formula  symmetry  case  method  remark  atomic volume [Å³ per atom]  measured
MgCdO2  R-3m  +2.4% biaxial strain in the (0001) plane  PBEsol+D3(BJ)  -  11  -
In2Al4P3Sb3  P3m1  -3% biaxial strain in the (11-20) plane  GGA-PBEsol  -  25  -
AlHgSeBr  Cm  -  MACE-MPA-0 (machine-learned potential)  doubtful  35  -
Ag2In  C2/c  -  MS0  -  18  -
ZrTi2S4Se2  P3m1  +0.5% biaxial strain in the (0001) plane  LDA  -  19  -
Al2Ga2N3P  Pmm2  -  r²SCAN  -  13  -
Sn2Si2CGe3  Amm2  -4.5% uniaxial strain along [001]  LDA  -  20  -
AlGa3As4  Amm2  -  GGA-PBEsol  -  23  -
PtGe  P2_13  -  HISS  -  16  PtGe (Pnma): volume = 16.14 Å³/atom (diffraction)
beta-cristobalite SiO2  I-42d  +1.6% biaxial strain in the (001) plane  MACE-MPA-0 (machine-learned potential)  -  16  unstrained SiO2 (P3221): volume = 13.03 Å³/atom (diffraction)
LaCO  C2/m  -  MACE-MPA-0+D3(BJ) (machine-learned potential)  -  17  -
Zn2Pt2Ge  P-3m1  -  GGA-PBEsol  -  16  -
orthorhombic Bi2S3  -  -0.8% uniaxial strain along [001]  r²SCAN+D3(BJ)  -  25  unstrained Bi2S3 (Pnma): volume = 25.11 Å³/atom (diffraction)
InPd2Zn  Fm-3m  -  HSE06  -  16  -
Zr2C  P-31m  -  GGA-PBEsol  -  17  -
K2Na2SeTe  P4mm  -  r²SCAN  -  32  -